Simulation summary

r²SCAN+rVV10 predicts that NaTl2NpS4 (space group P2/m, no. 10) has a hole effective mass at 7° from the c* axis of 0.35 m_e, a hole mass along the b-axis of 1.3 m_e and a mh* (7° from a) of 3.0 m_e.
r²SCAN+rVV10 gives RbY3Ag2Te6 (space group C2/m, no. 12) a mean atoms-in-molecules (AIM) basin volume for Rb of 28.8 Å³, a mean atoms-in-molecules (AIM) basin volume for Ag of 27.1 Å³, a mean atoms-in-molecules (AIM) basin volume for Y of 16.5 Å³ and a mean atoms-in-molecules (AIM) basin volume for Te of 47.3 Å³.
DFT (r2SCAN) predicts that CrNi2B4 (space group Immm, no. 71) has a smallest boron–boron separation d_min of 1.72 Å, a shortest Ni–B bond length of 2.08 Å and a shortest Cr–B bond length of 2.27 Å.
r²SCAN+rVV10 predicts that YbAg3Cl6 (space group P-1, no. 2) has an Yb-projected spin moment magnitude from a calculation with spin-orbit coupling of 0.66 μ_B.
DFT (r2SCAN) gives BaEu2Ti2O7 (space group I4/mmm, no. 139) a shortest Ti–O bond length of 1.96 Å, a shortest Eu–O bond length of 2.37 Å and a shortest Ba–O bond length of 2.79 Å.
DFT (r2SCAN) predicts that BaPdPtGa2 (space group I-4m2, no. 119) has a ρλ figure of merit along the worst transport axis of 19.0 ×10⁻¹⁶ Ω m².
DFT (r2SCAN) predicts that Y2Au2GeSi (space group P3m1, no. 156) has a 11 component of the elastic stiffness tensor in Voigt notation of 202 GPa, a 12 component of the elastic stiffness tensor in Voigt notation of 87.9 GPa, a 13 component of the elastic stiffness tensor in Voigt notation of 78.7 GPa, a 33 component of the elastic stiffness tensor in Voigt notation of 87.3 GPa, a 44 component of the elastic stiffness tensor in Voigt notation of 56.6 GPa and a 14 component of the elastic stiffness tensor in Voigt notation of 3.5 GPa.
DFT (r2SCAN) gives SrEuTl2 (space group P4/mmm, no. 123) an ε″ (interband, 3 eV) of 5.5 and an ε″ (interband, 5 eV) of 4.7.
DFT (r2SCAN) predicts that V2W2Mo3 (space group C2/m) has a 11 component of the elastic stiffness tensor in Voigt notation of 397 GPa, a 12 component of the elastic stiffness tensor in Voigt notation of 216 GPa, a 13 component of the elastic stiffness tensor in Voigt notation of 180 GPa, a 22 component of the elastic stiffness tensor in Voigt notation of 413 GPa, a 23 component of the elastic stiffness tensor in Voigt notation of 173 GPa and a 33 component of the elastic stiffness tensor in Voigt notation of 446 GPa.
In experiments on Cu2C2N3H2Cl2 (Imma), the volume is 13.24 Å³/atom (293 K, diffraction). DFT (r2SCAN) predicts that Cu2C2N3H2Cl2 (space group Imma, no. 74) has an atomic volume of 13.2 Å³/atom.
DFT (r2SCAN) predicts that Mg5Ag6 (space group Immm) has a ΔEf of -0.11 eV/atom.
DFT (r2SCAN) gives HfZrAuN (space group Cmcm) a shortest Hf–N bond length of 2.22 Å, a shortest Zr–N bond length of 2.28 Å and a smallest gold–gold separation d_min of 2.77 Å.
r²SCAN+rVV10 gives Rb3SrCa2Cl9 (space group P-3m1, no. 164) an occupation n_4p per Rb atom of 6.0, an occupied Rb 4p band centre relative to the VBM of -8.90 eV, an occupation n_3p per Cl atom of 5.8 and an occupied Cl 3p band centre relative to the VBM of -0.95 eV.
DFT (r2SCAN) predicts that YPt4Ga2Al (space group R-3m) has an occupation n_4p per Ga atom of 2.3, a Ga 4p-band center vs. EF (occupied states) of -3.98 eV, an occupation n_3p per Al atom of 2.1 and an Al 3p-band center vs. EF (occupied states) of -5.31 eV.
r²SCAN shifted to the HSE06 gap gives InAsO4 (space group I4_1/amd, no. 141) an E_onset (direct absorption, α = 1/μm) of 4.53 eV, a calculated optical absorption onset relative to Eg of 0.67 eV, an E_onset (direct absorption, α = 10/μm) of 5.10 eV, an optical absorption coefficient for vertical transitions at a wavelength of 589 nm of 0.00 per μm and an ideal solar cell efficiency for a 0.5 μm thick absorber with direct absorption only of 0.0 %.
r²SCAN+rVV10 predicts that ZrSe2S (space group P2_1/m, no. 11) has a ΔEf of -1.29 eV/atom.